Computed values

Al3B4N7 in R3m, uniaxially strained by +1% along [11-20], zero transverse strain by r²SCAN => computed band gap 3.68 eV
orthorhombic CdSnO3 by MS2 => computed band gap 1.13 eV; vs experimental value: optical gap = 3.0 eV (at an unstated temperature)
ZrO2 in Pbcn by mBJ => computed band gap 5.26 eV; vs experimental value: ZrO2 (P21/c): band gap = 5.5 eV
PbSn2Mg2Te5 in I4mm by M06-SX => computed band gap 0.85 eV
Ta2WMoN4 in P3m1, 4 GPa by r²SCAN => computed band gap 0.00 eV
TiNb4Pt3 in Cmmm by r²SCAN => computed band gap 0.00 eV
C12H4I4Se2S4 in P-1, 8 GPa by ωB97X => computed band gap 3.70 eV
In4NAs3 in P3m1, uniaxially strained by +3% along [0001], zero transverse strain by HSE06 => computed band gap 0.00 eV